Calculated properties

Within r²SCAN, MgBeCd4Se2Te4 (space group C2) (+1% uniaxial strain along [010]) is found to have a static relative permittivity of 10.0. tetragonal Ti2TaCu (space group #123) was studied in PBEsol (remark: without LO-TO splitting), where its ω_max(Γ) equals 250 cm^-1. B1 aluminum nitride was studied in HSE06, where its calculated energy band gap equals 6.10 eV. In experiments on AlN (phase not stated), the band gap is 6.2 eV (298 K, second group's measurement, ±0.1 eV, optical absorption). AlBNP (space group Pmc21) (+3% biaxial strain in the (100) plane, other dimensions held) was studied in PBEsol, where its strain energy per atom equals 25.34 meV/atom and its mean in-plane stress σ∥ (positive = tensile) equals 11.13 GPa. orthorhombic WCrO4 (space group #71) was studied in optB88-vdW, where its magnetic moment per atom equals 0.00 μB/atom. SrNiRuGe2 (space group I-4m2) (-1.5% biaxial strain in the (001) plane) was studied in HSE06, where its softest optical mode frequency at q = 0 (negative if unstable) equals 132.9 cm^-1. Within r²SCAN, orthorhombic Li2H4O2BrI (space group #25) is found to have a me* of 0.38 mₑ. rhombohedral ordered Cd0.25Zn0.75Se (space group #160) (at p = 3 GPa) was studied in LDA, where its calculated minimum vertical band gap equals 0.864 eV. As measured, Cd0.25Zn0.75Se (alloy, F-43m) has a band gap of 2.46 eV (film, 15 K, photoluminescence). Within PBEsol, monoclinic ordered GaP0.4As0.6 (space group #5) (at the lattice parameters of In5P2As3) is found to have a softest optical mode frequency at q = 0 (negative if unstable) of 87.34 cm^-1. Within PBEsol+U+SOC, CdHg3STe3 (space group R3m) (remark: without LO-TO splitting) is found to have an ω_max(Γ) of 243 cm^-1. monoclinic YAgSSe (space group #4) was studied in r²SCAN, where its calculated energy band gap equals 1.43 eV. Within B3PW91, rhombohedral ordered Rb0.5Na0.5SnCl3 (space group #146) is found to have a calculated energy band gap of 4.45 eV. monoclinic Rb3BAs2 (space group #15) (at p = 3 GPa) was studied in PBEsol, where its softest optical mode frequency at q = 0 (negative if unstable) equals 45.16 cm^-1. Within MACE-MPA-0 (machine-learned potential), monoclinic ordered PbSnSe1.5Te0.5 (space group #8) is found to have an enthalpy of formation of -0.46 eV atom⁻¹. Within r²SCAN, scheelite-type yttrium orthovanadate is found to have a volume per atom of 11.8 Å³/atom. When YVO4 (I41/amd) is measured, the volume is 13.28 Å³/atom (diffraction). orthorhombic Al2SSe2 (space group #44) was studied in r²SCAN (remark: doubtful: two programs disagree under PBEsol), where its volume per atom equals 24.3 Å³/atom. Within r²SCAN, trigonal Li3GdAs2 (space group #164) (remark: without LO-TO splitting) is found to have an ω_max(Γ) of 440 cm^-1. Within HSE06, tetragonal MgMnCo2 (space group #123) ((001) plane strained biaxially by -2.25%) (remark: doubtful: it relaxed to a cell whose proportions differ from the given one's by over 8%) is found to have a volume per atom of 15.0 Å³/atom. monoclinic HfTa2Nb2 (space group #12) (at the lattice parameters of TiTa2Nb2) was studied in PET-OMAD-S (machine-learned potential), where its softest optical mode frequency at q = 0 (negative if unstable) equals 73.02 cm^-1. Within PBEsol, LaYMo2N6 (space group Pm) is found to have a volume per atom of 15.8 Å³/atom. Within MS2, Na2LaBiTe2S2 (space group P2/m) is found to have an enthalpy of formation of -1.17 eV atom⁻¹. monoclinic GaBiS3 (space group #11) was studied in HSE06, where its mean bond length at the Ga site for 6-fold coordination equals 2.473 Å. tetragonal Sc2InN3 (space group #139) ((001) plane strained biaxially by +1.5%) was studied in LDA, where its strain energy per atom equals 6.037 meV/atom and its mean in-plane stress σ∥ (positive = tensile) equals 5.839 GPa. Within r²SCAN, monoclinic Ca2HfVSb4 (space group #10) is found to have an enthalpy of formation of -0.71 eV atom⁻¹. orthorhombic PtO2F (space group #20) was studied in r²SCAN (remark: without LO-TO splitting), where its ω_max(Γ) equals 1005 cm^-1. tetragonal TaAl2Cu (space group #123) was studied in SevenNet-l3i5 (machine-learned potential), where its elastic stiffness constant C44 equals 53.40 GPa, its Poisson's ratio (Voigt–Reuss–Hill average) equals 0.348, its aggregate compressional wave velocity VP equals 5.081 km/s, its transverse elastic wave velocity in the polycrystal equals 2.455 km/s and its Debye temperature from elastic constants equals 334.2 K. Within Stillinger-Weber (force field), Hg3ZnSe3Te (space group R3m) is found to have an incompressibility of 54 GPa. orthorhombic Y2Ru2Zn (space group #71) was studied in PBEsol, where its softest optical mode frequency at q = 0 (negative if unstable) equals 113.4 cm^-1. Cs2NaGaCl6 (space group Fm-3m) was studied in HSE06, where its calculated energy band gap equals 4.26 eV. Within PBEsol, tetragonal ordered Hg0.5Zn0.5GeBi2 (space group #82) (remark: without LO-TO splitting) is found to have an ω_max(Γ) of 184 cm^-1. Within PBEsol, orthorhombic KY2F7 (space group #65) is found to have a softest optical mode frequency at q = 0 (negative if unstable) of -28.94 cm^-1, a mean high-frequency relative permittivity of 2.172 and a direction-averaged n(0) of 1.474. monoclinic mercury(II) metavanadate (space group #12) was studied in PBEsol, where its incompressibility equals 30 GPa.